According to PBEsol against the same mixture relaxed again, hexagonal Zn3AgMg6 (P63mc, no. 186) (compare: mixture) has a ΔE vs. competing-phase mixture (PBEsol) of 46 meV per atom.
According to r2SCAN meta-GGA, monoclinic AlScLi2S4 (C2, no. 5) has a net spin moment of 0.00 μB/atom.
According to r2SCAN+U, orthorhombic WRhO4 (Cmmm, no. 65) (temperature: 300) (remark: without scattering by spins) has a phonon thermal conductivity κph in the direction where it is highest, from the Boltzmann equation with r2SCAN+U at 300 K of 74.63 W/mK, an average lattice thermal conductivity of the isotopically pure crystal at 300 K (BTE, r2SCAN+U) of 43.23 W/mK, a κph,a (300 K, r2SCAN+U BTE) of 23.79 W/mK, a κ_lat,b (300 K, BTE, r²SCAN+U) of 30.04 W/mK and a lattice thermal conductivity along the c axis at 300 K (BTE, r2SCAN+U) of 74.63 W/mK.
According to r2SCAN meta-GGA, monoclinic InCl3 (C2/m, no. 12) has a net spin moment of 0.00 μB/atom.
According to r2SCAN meta-GGA, the (100) facet of orthorhombic ZnCdP4 (Pna21, no. 33) has an IP of 4.76 eV.
According to r2SCAN meta-GGA, the (211) surface of L10 PdZn (P4/mmm) has a vacuum work function of 4.39 eV.
According to r2SCAN meta-GGA, trigonal Bi3CsGe2As6O24 (P-3, no. 147) has a G of 54 GPa and an E-modulus of 139 GPa.
According to r2SCAN meta-GGA, monoclinic Ti2LiN3 (C2/c, no. 15) has a compression modulus of 209 GPa.
According to strained cells' stresses (r2SCAN+rVV10), monoclinic Au2SbAsTe2 (Cc, no. 9) (temperature: 600, bands: hse06, carriers: electrons, doping: 19) has a longitudinal elastic modulus (AMSET input) of 71 GPa.
At the r2SCAN+rVV10, for the best-conducting or the mean polarisation level, rhombohedral PtTe3 (R-3m, no. 166) (remark: above a zero of ε1 at 6.61 eV that is too damped to count) shows a first plasmon energy Ep (best-conducting or mean polarisation) of 18.62 eV.
According to r2SCAN+U, rhombohedral Ni9O14 (R3, no. 146) has a formation energy of -0.90 eV/atom.
According to r2SCAN meta-GGA, tetragonal GaMgLi (P4/nmm, no. 129) has a formation energy of -0.15 eV/atom.
According to r2SCAN meta-GGA, hexagonal GaInTe2 (P63mc, no. 186) has a crystallographic density Dx of 5.28 g/cm³.
At the r2SCAN meta-GGA level, the (11-20) surface of Fe4CoNi2 (R-3m) shows a γ_surf of 2.30 J/m2.
Experimentally, ZnAs (Pbca) has a thermal conductivity of 2 W/(m K) (295 K, total conductivity measured at 2-400 K). At the Boltzmann equation in PET-MAD, on a structure that the potential relaxed and DFT didn't level, orthorhombic ZnAs (Pbca, no. 61) (temperature: 300) shows a direction-averaged lattice thermal conductivity at 300 K from the phonon BTE with a machine-learning interatomic potential of 3.34 W/mK, a highest principal lattice thermal conductivity at 300 K from the Peierls–Boltzmann equation with a machine-learned force field of 3.61 W/mK, a Boltzmann-transport lattice thermal conductivity κl along the poorest-conducting direction at 300 K from a machine-learned force field of 2.90 W/mK, an anisotropy factor κ_lat(max)/κ_lat(min) at T = 300 K from the BTE with MLIP force constants of 1.24, a Tr(κL)/3 of the isotope-pure crystal at 300 K from the phonon Boltzmann equation with an ML interatomic potential of 3.35 W/mK and a mean ratio of phonon linewidth to phonon frequency at 300 K from the Boltzmann equation with MLIP force constants of 3.77 %.
At the r2SCAN+U level, cubic W3Ni2Cs2O12 (P213, no. 198) (temperature: 300) shows a four-phonon scattering fraction for heat-carrying modes at 300 K from the Boltzmann transport equation with r2SCAN+U of 26.0 % and a MFP above which phonons contribute half of κL at 300 K from the Boltzmann transport equation with r²SCAN+U of 19.1 nm.